First-principles data

DFT-PBEsol predicts that SnPb2SeTe2 (space group P-3m1) (+1.2% uniaxial strain along [11-20]) has a volume of 31 Å³ per atom.
PET-OMat-S (machine-learned potential) gives MoNbW2 (space group Pmmm, no. 47) ((001) plane strained biaxially by -1.5%) a volume of 16 Å³ per atom.
DFT-PBEsol gives ZrS2 (space group P21/c) a volume of 20 Å³ per atom.
DFT-r2SCAN gives rock salt zinc monoxide (space group Fm-3m, no. 225) (under uniaxial strain of +2% in the [110] direction) a volume of 10 Å³ per atom. Experimentally, unstrained ZnO (P63mc) has a volume of 11.80 Å³/atom (diffraction).
PET-OMat-S (machine-learned potential) gives O4TaTi (space group Pmmm, no. 47) a volume of 11 Å³ per atom.
DFT (LDA) gives CsCl-type CsAu (space group Pm-3m) a volume of 33 Å³ per atom. Experiment gives it a volume of 38.71 Å³/atom (diffraction).
rev-vdW-DF2 predicts that B2NP (space group P-6m2) has a volume of 12 Å³ per atom.
MACE-MPA-0 (machine-learned potential) predicts that Co2Pd (space group C2/m, no. 12) has a volume of 13 Å³ per atom.
DFT-PBE gives BiGa5 (space group R-3m, no. 166) a volume of 23 Å³ per atom.
DFT-PBE predicts that AgTa3W4 (space group Pm, no. 6) (at 10 GPa) has a volume of 16 Å³ per atom.
SevenNet-l3i5 (machine-learned potential) gives LaO6Sc2Y (space group Pm, no. 6) (at 1.5 GPa) a volume of 14 Å³ per atom.
GFN1-xTB (tight binding) predicts that Al3As2P (space group Imm2, no. 44) has a volume of 22 Å³ per atom.
DFT-r2SCAN predicts that HS3Ta (space group R3m, no. 160) (at 2 GPa) has a volume of 22 Å³ per atom.
Stillinger-Weber (force field) gives CdHgSeTe (space group Pmm2, no. 25) a volume of 31 Å³ per atom.
PET-OMat-S (machine-learned potential) predicts that L12 Fe3Ni (space group Pm-3m, no. 221) has a volume of 10 Å³ per atom.
WC gives NbW (space group R-3m, no. 166) a volume of 17 Å³ per atom.